Computed values

Calculations on monoclinic Ag2Bi2CuFr3 (space group C2/m) (C2/m configuration, 33% heteroatomic pairs) with DFT (PBEsol) yield a formation energy of -0.13 eV per atom.

Calculations on tetragonal Br2CsH (space group I4/mcm) with DFT (PBEsol) yield a static dielectric constant of 7.0.

Calculations on monoclinic CH7P7O4 (space group Pc) (biaxially strained by +1% in the (100) plane) with rVV10 yield a theoretical smallest direct gap of 1.444 eV.

Calculations on trigonal CoIr2PtSi2 (space group P3m1) with optB88-vdW yield a net magnetic moment of 0.15 μB per atom.

In the lab, unstrained EuGe3Pt (BaNiSn3-type tetragonal, I4mm) shows a saturation moment per atom of 1.3 μB (single crystal, in a saturating field, 1.85 K, magnetisation). Calculations on tetragonal EuGe3Pt (space group I4mm) (applied [100]–[001] shear of +2.25%) with r2SCAN meta-GGA yield a net magnetic moment of 1.36 μB per atom.

Calculations on tetragonal BrFeLaNb2O7 (space group P4/mmm) with DFT (PBEsol) yield a density of states within about 0.4 eV of the Fermi level of 0.251 states/eV per atom, a spin polarisation near the Fermi level of -74.13 % and a largest spin moment on one atom of 3.565 μB.

In experiments on unstrained ZnS (sphalerite, F-43m), the band gap is 3.6 eV. With GW (G0W0@r2SCAN), we obtain for trigonal zinc(II) sulfide (space group P3m1) (biaxially strained by -2% in the (10-10) plane) (remark: doubtful: the k-mesh, or the interpolation on it, may be too coarse) a theoretical smallest direct gap of 3.582 eV.

Calculations on tetragonal Cd5Ni2Zr (space group I4/mmm) with MACE-MPA-0 (machine-learned potential) yield a lowest optical phonon at the zone centre (negative if imaginary) of 51.55 cm⁻¹.

Calculations on monoclinic Ge2NbSi2W (space group C2/m) (under 5 GPa) with DFT (PBEsol) yield a density of states within about 0.2 eV of the Fermi level of 0.253 states/eV per atom.

With r2SCAN-L, we obtain for tetragonal PtRu2Zr3 (space group P4/mmm) (biaxially strained by +1% in the (001) plane) (remark: doubtful) an energy relative to the unstrained cell of 2.754 meV/atom.

Experiment gives TlCl (Pm-3m) a volume of 29.68 Å³/atom (diffraction). Calculations on rock-salt thallous chloride (space group Fm-3m) with PET-OMat-S (machine-learned potential) yield a volume of 34.7 Å³ per atom.

Calculations on monoclinic AgAu6Fe2 (space group C2/m) with mBEEF (remark: doubtful: it includes the strain energy of another functional's geometry) yield a formation energy of 0.00 eV per atom.

Calculations on Na2YAsO4 (space group P2/m) with optB88-vdW (remark: doubtful: it includes the strain energy of another functional's geometry) yield a formation energy of -2.25 eV per atom.

Calculations on HfSSe (space group P63mc) with r2SCAN+rVV10 yield a density of 6.680 g/cm³, a mean distance to the nearest neighbour of 2.580 Å, a lattice constant a of 3.686 Å, a lattice constant c of 12.23 Å and a mean distance from the Hf site to its 6 nearest neighbours of 2.602 Å.

With r2SCAN meta-GGA, we obtain for tetragonal Ca2Nb2Ni11Pd (space group I4/mmm) a density of 8.006 g/cm³, a mean distance to the nearest neighbour of 2.569 Å, a lattice constant a of 5.338 Å, a lattice constant c of 14.82 Å and a mean distance from the Nb site to its 12 nearest neighbours of 2.597 Å.

With r2SCAN meta-GGA, we obtain for hexagonal AuCu5 (space group P-62m) a density of states within about 0.2 eV of the Fermi level of 0.299 states/eV per atom.

Calculations on monoclinic AsMg6Pd8Sb (space group P2/m) (under biaxial strain of +1% in the (001) plane, other dimensions fixed) with DFT (PBEsol) yield a density of states within about 0.4 eV of the Fermi level of 0.349 states/eV per atom, an energy relative to the unstrained cell of 2.580 meV/atom and a mean in-plane stress, positive in tension of 2.584 GPa.

Calculations on monoclinic Nb3Se5Te (space group Cm) with r2SCAN+D3(BJ) yield a volume of 22.7 Å³ per atom.

With G0W0+BSE, we obtain for rhombohedral AlInO3 (space group R3c) (biaxially strained by -1% in the (10-10) plane) a refractive index at 589 nm with excitons of 1.942.

When unstrained Co2GeMn (L21, Fm-3m) is measured, the ordered moment is 3.6 μB (for Mn). Calculations on L21 Co2GeMn (biaxially strained by +0.8% in the (001) plane) with DFT (PBEsol) yield a density of states within about 0.2 eV of the Fermi level of 0.320 states/eV per atom, a mean Fermi velocity of 5.035 10⁵ m/s, a spin polarisation near the Fermi level of 96.54 %, a largest spin moment on one atom of 3.001 μB, an energy relative to the unstrained cell of 1.202 meV/atom and a mean in-plane stress, positive in tension of 2.161 GPa.

Calculations on Mg2SSe (space group I-42d) with PET-OMat-S (machine-learned potential) yield a bulk modulus of 49 GPa.

Calculations on trigonal Co2Pt7 (space group P-31m) with AM05 yield a volume of 14.1 Å³ per atom.

With vdW-DF3-opt2, we obtain for cubic Rb3Te4V (space group I-43m) a volume of 40.0 Å³ per atom.

Calculations on trigonal C3Mo2Ta4 (space group P3m1) (using the Ta4Cr2C3 cell parameters) with DFT (PBEsol) (remark: doubtful: the average over energy may be far from the value at the Fermi level itself, and can even change the other way) yield a density of states within about 0.2 eV of the Fermi level of 0.321 states/eV per atom.